## hexagonal copper aluminum disulfide in P63/mmc, under uniaxial strain of -1.2% in the [11-20] direction
vdW-DF-C09 results
volume per atom: 18.4 A^3/atom
measured: unstrained CuAlS2 (I-42d): volume 18.57 Å³/atom (diffraction)

## cubic AlNiAgMg in F-43m
GGA-PBEsol results
volume per atom: 14.5 A^3/atom

## tetragonal Al3Pd2Co in P4/mmm
MACE-MPA-0 (machine-learned potential) results
volume per atom: 13.4 A^3/atom

## monoclinic Ga3AlBa2Se8 in Pm
r²SCAN results
volume per atom: 29.4 A^3/atom

## monoclinic SnCuYSe2S in Cc, (100) biaxial strain, ε = +1.2%
GGA-PBEsol results
volume per atom: 22.7 A^3/atom

## double perovskite strontium aluminum tantalate in Fm-3m
AM05 results
volume per atom: 11.8 A^3/atom

## trigonal Zn3Se2Te in P3m1
sX-LDA results
volume per atom: 24.4 A^3/atom

## SrInAlTe4 in P4/nbm
GGA-PBEsol results
volume per atom: 33.8 A^3/atom

## monoclinic InAl2 in C2/m
GGA-PBEsol results
volume per atom: 19.7 A^3/atom

## monoclinic Au2GeS3 in Cc
HSE06 results
volume per atom: 24.1 A^3/atom

## trigonal YLa2O3 in P-3m1, (0001) biaxial strain, ε = +2.4%
LDA results
volume per atom: 15.4 A^3/atom

## tetragonal CuZn4 in I4/mmm
BEEF-vdW results
volume per atom: 14.7 A^3/atom

## tetragonal ZnIrNb2 in P4/mmm
WC results
volume per atom: 15.7 A^3/atom

## trigonal Y2H2ClI3 in P3m1
HSE06+D3 results
volume per atom: 25.2 A^3/atom

## orthorhombic MoNb4Ta in Cmmm, under uniaxial strain of -1% in the [100] direction
HSE06 results
volume per atom: 17.3 A^3/atom

## Zr3IrRhNiAl3 in P-6
r²SCAN results
volume per atom: 16.8 A^3/atom